formula & symmetry & system & method & remark & V/N [Å^3/atom] & lab value \\
\hline
cubic CoBiO$_3$ & Pm-3m, cubic & - & DFT (LDA) & doubtful & 10.6 & - \\
Dy2O2Se & P-3m1 & - & DFT-PBEsol & - & 16.8 & - \\
triclinic C$_{12}$H$_{11}$Cl$_3$CoN$_6$ & P-1, triclinic & - & rVV10 & - & 11.7 & volume 11.87 Å³/atom (100 K, diffraction) \\
rhombohedral Cs$_3$Rb$_2$CuBiSb & R3m, rhombohedral & at p = 6 GPa & DFT-PBEsol & - & 32.6 & - \\
orthorhombic Sn$_2$Si$_4$C$_3$Ge$_3$ & Pmm2, orthorhombic & (010) biaxial strain, ε = +2% & MACE-MPA-0 (machine-learned potential) & - & 18.1 & - \\
trigonal ZrSn$_3$Se$_8$ & P-3m1, trigonal & - & DFT (LDA) & - & 24.7 & - \\
triclinic In$_4$ZrTe$_4$ & P-1, triclinic & +1% uniaxial deformation along [001] & DFT (r2SCAN) & - & 32.9 & - \\
rhombohedral BaMgAgGa & R3m, rhombohedral & +1.2% uniaxial deformation along [0001] & PET-OMAD-S (machine-learned potential) & - & 27.8 & - \\
orthorhombic CoNiAl$_2$ & Pmma, orthorhombic & (010) biaxial strain, ε = +1% & DFT-PBEsol & - & 11.6 & - \\
tetragonal Pt$_5$Pd & P4/mmm, tetragonal & - & BLYP & - & 16.6 & - \\
cubic Rh (rhodium) & Fm-3m, cubic & (110) biaxial strain, ε = +2% & SevenNet-0 (machine-learned potential) & - & 14.5 & unstrained Rh (Fm-3m): volume 13.75 Å³/atom (diffraction) \\
GeCl2F3I & Cmce & - & DFT (LDA) & doubtful: it relaxed to a cell whose proportions differ from the given one's by over 8% & 19.9 & - \\
NiCo2HfO6 & R3 & +2.4% biaxial strain in the (0001) plane & DFT (r2SCAN) & - & 10.2 & - \\
gamma-magnesium hydride & Pbcn, orthorhombic & +1.6% uniaxial deformation along [010] & DFT-PBEsol & - & 9.9 & unstrained MgH2 (P42/mnm): volume 10.27 Å³/atom (diffraction) \\
orthorhombic Ga$_2$S$_2$Te & Immm, orthorhombic & - & WC & - & 22.9 & - \\
orthorhombic GeSi$_4$C & Imm2, orthorhombic & - & GFN1-xTB (tight binding) & - & 18.6 & - \\